| Compound | Space group | Case | Theory | Remark | Result | measured |
|---|---|---|---|---|---|---|
| CaIrGaAl | R3m | (11-20) surface, 4.3 Å film | BEEF-vdW | - | workfunction 3.27 eV | - |
| trigonal HfNb7C6Si2 | P3m1 | - | WC | - | electronic DOS in a window of about ±0.4 eV centered on the Fermi energy 0.400 states/eV per atom | - |
| LiNbO3-type zinc metastannate | - | Bi_Zn, 1 in 8 | TASK | - | calculated widest gap in the density of states around EF 2.299 eV; calculated gap between the highest occupied and lowest unoccupied levels 0.000 eV | undoped ZnSnO3 (R3c): band gap 3.4 eV |
| Sc5RuPd4 | P4/mmm | - | PET-OMat-S (machine-learned potential) | - | lowest optical-branch frequency at the BZ center (negative for an imaginary mode) 48.58 cm^-1 | - |
| CsCl-type VRu | - | Mn_V, 6.25% Mn | r2SCAN+rVV10 | - | spin polarization near EF 54.43 %; total magnetic moment per cell 14.92 Bohr magnetons; highest spin magnetic moment among all atomic sites 3.856 Bohr magnetons | - |
| orthorhombic Cr2C (dichromium carbide) | Fddd | - | r2SCAN | - | formation energy per atom 0.25 eV/atom | - |
| trigonal RuNiCu8Al2 | P3m1 | V_Al^0 (next to 8 Cu), 36-atom cell, from the pure elements | vdW-DF-cx | doubtful: it includes the strain energy of another functional's geometry | defect formation energy 1.41 eV | - |
| orthorhombic Ti2Ru3Ir3Al4 | Imm2 | Rh_Ir (next to 6 Al, 4 Ir, 2 Ru and 2 Ti), 1 in 6 | HSE06 | - | electronic DOS in a window of about ±0.4 eV centered on the Fermi energy 0.178 states/eV per atom | - |
| Bi2Te3-type In2Te3 | R-3m | Ga substituting for In, 1 in 14 | BEEF-vdW | - | electronic DOS in a window of about ±0.4 eV centered on the Fermi energy 0.378 states/eV per atom | - |
| cubic MgYPdAu | F-43m | - | WC | - | calculated VBM–CBM gap 0.00 eV | - |
| AlB2-type chromium diboride(11-20) slab | - | 7.4 Å film | BLYP | - | workfunction 5.17 eV | CrB2 (P6/mmm): work function 3.1 eV (thermionic emission) |
| D011 nickel trialuminide | - | Fe_Al (3-fold site), 1 in 24 | PET-OMat-S (machine-learned potential) | - | ΔE_sub 0.35 eV | - |
| orthorhombic Ca2Pt2Ge | Fdd2 | Ge_Pt^0, 30-atom cell | r2SCAN+D3(BJ)-ATM | - | electronic DOS in a window of about ±0.4 eV centered on the Fermi energy 0.357 states/eV per atom | - |
| tetragonal Ca2RhNiGe2 | P-4m2 | V_Ni^0, 24-atom cell | r2SCAN | - | average displacement of first-nearest-neighbor atoms away from the defect site -0.031 Å; maximum host-atom displacement 0.117 Å | - |
| wurtzite gallium phosphide(11-20) slab | - | 3.8 Å film | r2SCAN | - | calculated VBM–CBM gap 2.23 eV | GaP (P63mc): band gap 2.19 eV (nanostructure, film, 10 K, photoluminescence excitation) |
| cubic V6PtGa | Pm-3 | Sn_Ga, 1 in 4 | PBEsol | - | electronic DOS in a window of about ±0.4 eV centered on the Fermi energy 1.221 states/eV per atom | - |